DFT results

DFT-LDA gives SrAuSn (space group P6₃/mmc, No. 194) (remark: doubtful: it relaxed to a cell whose proportions differ from the given one's by over 8%) a cell volume per atom of 25 Å3/atom. In the lab, SrAuSn (Pnma) shows a volume of 25.91 Å³/atom (diffraction).
DFT (PBEsol) gives Al₃AsSb₂ (space group P3m1, No. 156) (-2.4% biaxial strain in the (0001) plane) a cell volume per atom of 26 Å3/atom.
DFT (PBEsol) predicts that antifluorite Na₂S has a cell volume per atom of 23 Å3/atom. As measured, it has a volume of 23.39 Å³/atom (diffraction).
HSE06 hybrid DFT gives Ba₂AlGa₃O₈ (space group P1, No. 1) a cell volume per atom of 16 Å3/atom.
PET-OMat-S (machine-learned potential) predicts that Ta₄Co₃ (space group P6/mmm, No. 191) has a cell volume per atom of 15 Å3/atom.
r2SCAN+SOC predicts that RbLiZnS₂ (space group C2/c, No. 15) has a cell volume per atom of 22 Å3/atom.
DFT (PBEsol) gives L-Mg₂NF a cell volume per atom of 11 Å3/atom. As measured, it has a volume of 11.00 Å³/atom (diffraction).
DFT (PBEsol) gives chalcopyrite AgGaS2 (space group I-42d) a cell volume per atom of 21 Å3/atom. Experiment gives AgGaS2 (I-42d) a volume of 21.15 Å³/atom (diffraction).
PET-OMAD-S (machine-learned potential) gives YIn₂ScN₄ (space group Pm, No. 6) a cell volume per atom of 16 Å3/atom.
rVV10 gives PI3 (space group P-1) a cell volume per atom of 42 Å3/atom.
PET-OMat-S (machine-learned potential) predicts that CsLiZn₂P₂ (space group P3̄m1, No. 164) has a cell volume per atom of 22 Å3/atom.
r2SCAN meta-GGA gives HfZrCN (space group P6̄m2, No. 187) a cell volume per atom of 12 Å3/atom.
DFT (PBEsol) gives HfAuGa (space group F4̄3m, No. 216) a cell volume per atom of 20 Å3/atom.
r2SCAN meta-GGA gives RbCuCl2 (space group P4/nmm) a cell volume per atom of 25 Å3/atom.
rigid-ion Morse (force field) predicts that rock-salt SrO (space group Fm3̄m, No. 225) (+0.8% biaxial strain in the (001) plane) has a cell volume per atom of 17 Å3/atom. Experimentally, unstrained SrO (Fm-3m) has a volume of 14.99 Å³/atom (diffraction).
r2SCAN meta-GGA predicts that CaO (space group P6₃/mmc, No. 194) (-0.75% biaxial strain in the (0001) plane) has a cell volume per atom of 14 Å3/atom. Measurements on unstrained CaO (Fm-3m) find a volume of 13.97 Å³/atom (293 K, diffraction).
DFT (PBEsol) gives La₂In₃AgS₈ (space group Imm2, No. 44) a cell volume per atom of 25 Å3/atom.
HSE06 hybrid DFT gives MgZr3Pt2AuAl2 (space group Amm2) a cell volume per atom of 18 Å3/atom.
HISS predicts that Hg3ZnTe4 (space group Pm) has a cell volume per atom of 33 Å3/atom.
HSEsol predicts that Hf₆TaNbAl₄ (space group C2/m, No. 12) has a cell volume per atom of 19 Å3/atom.
HSE06+D3 gives S (space group Cmme, No. 67) (at 4 GPa) a cell volume per atom of 21 Å3/atom. Experiment gives S (Fddd) at ambient pressure a volume of 25.76 Å³/atom (298 K, diffraction).
DFT (PBEsol) gives Ag2CdSiSe3Te (space group Cm) (+3% biaxial strain in the (100) plane) a cell volume per atom of 27 Å3/atom.
HSE06 hybrid DFT predicts that SrLaF₅ (space group C2/c, No. 15) has a cell volume per atom of 15 Å3/atom.
DFT (PBEsol) gives ilmenite CdSnO₃ (space group R3̄, No. 148) (+1.2% biaxial strain in the (10-10) plane) a cell volume per atom of 13 Å3/atom.
MACE-MPA-0 (machine-learned potential) gives SrCdO₂ (space group P3₁21, No. 152) a cell volume per atom of 19 Å3/atom.
EAM (force field) gives L12 TiAl₃ (+0.5% biaxial strain in the (001) plane) a cell volume per atom of 17 Å3/atom.
r2SCAN+D3(BJ) gives Sn3TeS3Se2 (space group Cm) a cell volume per atom of 26 Å3/atom.
SevenNet-0 (machine-learned potential) predicts that TaNbN2 (space group P31m) has a cell volume per atom of 12 Å3/atom.
DFT (PBEsol) gives AlB₂N₂P (space group I4̄m2, No. 119) (-3% uniaxial strain along [110]) a cell volume per atom of 9 Å3/atom.
WC predicts that YPd (space group Cmcm) has a cell volume per atom of 22 Å3/atom.
PBEsol+D3 predicts that delafossite CuGaO₂ (at 10 GPa) has a cell volume per atom of 10 Å3/atom. In experiments on CuGaO2 (R-3m) at ambient pressure, the volume is 11.32 Å³/atom (diffraction).
HISS+SOC gives Pb₅Se₄Te (space group R3̄m, No. 166) (+2% biaxial strain in the (0001) plane) a cell volume per atom of 30 Å3/atom.